First-principles data

At the PET-OMat-S (machine-learned potential) level, Pb4HgSSe4 [R3m] (remark: doubtful: it relaxed to a cell whose proportions differ from the given one's by over 8%; without LO-TO splitting) shows a top zone-centre optical mode of 204 cm⁻¹.
At the r2SCAN+SOC level, TiCrRu5Ir [Amm2] (P = 4 GPa) shows a near-Fermi-level density of states (DOS, window half-width ≈ 0.2 eV) of 0.966 states/eV per atom.
According to DFT-LDA, MgBe2ZnS4 [P-42m] (+2% biaxial strain in the (001) plane) has a lowest optical phonon frequency at Γ (imaginary shown as negative) of 113.5 cm⁻¹.
At the hybrid DFT (HSE06) level, LiAg3I4 [I-42m] ((001) in-plane biaxial strain of +3%) shows a calculated band gap of 3.00 eV.
At the r2SCAN+D3(BJ) level, ZrPtS3Te [P3m1] shows a lattice parameter a of 3.719 Å, a lattice constant c of 11.46 Å, a density ρ of 6.174 g/cm^3, an avg. NN distance rNN of 2.542 Å, a shortest bond length from Pt to its first coordination sphere of 2.467 Å and a maximum distance from Pt to its first-shell neighbors of 2.600 Å.
At the DFT-LDA level, YGaH6 [R-3m] shows a cell volume per atom of 8.0 Å^3/atom.
At the MS0 level, TiAs (titanium arsenide) [P63/mmc] ([11-20] axis strained uniaxially by +4.5%) shows a cell volume per atom of 17.4 Å^3/atom.
At the DFT (r2SCAN) level, B3AlSb3As [Amm2] (P = 1.5 GPa) shows a cell volume per atom of 19.2 Å^3/atom.
According to SevenNet-l3i5 (machine-learned potential), MgGa2S3Se [P1] has a lowest optical phonon frequency at Γ (imaginary shown as negative) of 90.11 cm⁻¹.
At the hybrid DFT (HSE06) level, Sr3Al2O6 (tristrontium aluminate) [I4/mmm] shows a calculated band gap of 3.61 eV. As measured, Sr3Al2O6 (Pa-3) has a band gap of 6.3 eV.
According to DFT (PBEsol), Ca4H6BrCl [C2/m] (remark: doubtful: it relaxed to a cell whose proportions differ from the given one's by over 8%) has an average electronic part of the relative permittivity of 5.066 and a mean long-wavelength refractive index of 2.251.
According to DFT (r2SCAN), M-type yttrium tantalate ([100] axis strained uniaxially by +1%) has an elastic strain energy of 0.703 meV per atom and an applied uniaxial stress (σ > 0 for tension) of 1.834 GPa.
At the PET-OMat-S (machine-learned potential) level, ordered Ta0.6Nb0.4 [R-3m] (in the unit cell of Ta3Mo2) (remark: without LO-TO splitting) shows a top zone-centre optical mode of 211 cm⁻¹.
According to DFT (PBEsol), ReRh2 [Cmcm] has an enthalpy of formation of -0.20 eV atom⁻¹.
According to rev-vdW-DF2, NbWTe4 [Cm] has a cell volume per atom of 25.9 Å^3/atom.
According to GAM, KBa2BiO5 [Immm] has a calculated Eg^dir of 1.580 eV.
At the DFT (r2SCAN) level, Cd2CuInS4 [I-42m] shows an enthalpy of formation of -0.73 eV atom⁻¹.
At the B1WC level, B4N3P [Cm] (-0.5% biaxial strain in the (001) plane) shows a calculated Eg^dir of 1.944 eV.
According to PET-MAD-S 1.6 (machine-learned potential), Si4GeC3 [Cm] has a highest Γ-point phonon frequency of the simulation cell of 803.4 cm⁻¹ and a ΔE_mix vs. C2/m SiGe and C2/m SiC of 97.22 meV per atom.
At the hybrid DFT (HSE06) level, LaCuMnGe2 [I-4m2] (remark: doubtful) shows a lowest optical phonon frequency at Γ (imaginary shown as negative) of 81.58 cm⁻¹.
At the DFT (r2SCAN) level, Re7Os [P-6m2] shows an incompressibility of 402 GPa.
According to WC, Cu2GeS2Se [Imm2] (remark: doubtful: it includes the strain energy of another functional's geometry) has an enthalpy of formation of -0.33 eV atom⁻¹.
At the DFT (PBEsol) level, hexagonal diamond silicon [P63/mmc] ((0001) in-plane biaxial strain of +0.75%) (remark: without LO-TO splitting) shows a top zone-centre optical mode of 499 cm⁻¹. In the lab, unstrained Si (4-layer polytype, P63/mmc) shows a highest zone-centre phonon of 516 cm⁻¹ (powder, Raman at room temperature).
At the mBJ level, CsRbInGaO4 [I-4] (P = 3 GPa) shows a calculated band gap of 4.36 eV.
According to hybrid DFT (HSE06), BaCaCu4Si4 [Cmmm] has a cell volume per atom of 17.7 Å^3/atom.
According to PET-MAD-S 1.6 (machine-learned potential), WC-type tantalum nitride ((10-10) in-plane biaxial strain of -1.5%) has a cell volume per atom of 10.5 Å^3/atom. In experiments on unstrained TaN (P-6m2), the volume is 10.78 Å³/atom (diffraction).
At the HSE06+BSE level, CaY2O4 [Fd-3m] shows a refractive index at 589 nm including excitonic effects of 1.978.
At the DFT (r2SCAN) level, Ti2TaV3C4 [C2] shows an enthalpy of formation of -0.76 eV atom⁻¹.
According to hybrid DFT (HSE06), InAl2B2N5 [Imm2] (uniaxial strain ∥ [001]: +3%, transverse dimensions constant) has a lowest optical phonon frequency at Γ (imaginary shown as negative) of 133.8 cm⁻¹.
According to PET-OMAD-S (machine-learned potential), Cd2SnSiN4 [I-4] has an incompressibility of 148 GPa.
According to MS2, Ca3PdAg2 [P4/mmm] has a cell volume per atom of 23.9 Å^3/atom.
At the DFT (r2SCAN) level, TiSiO4 (titanium orthosilicate) [I-4] (+3% biaxial strain in (001), no Poisson relaxation) shows an elastic strain energy of 26.62 meV per atom and a direction-averaged in-plane stress σip (positive for tension) of 6.790 GPa.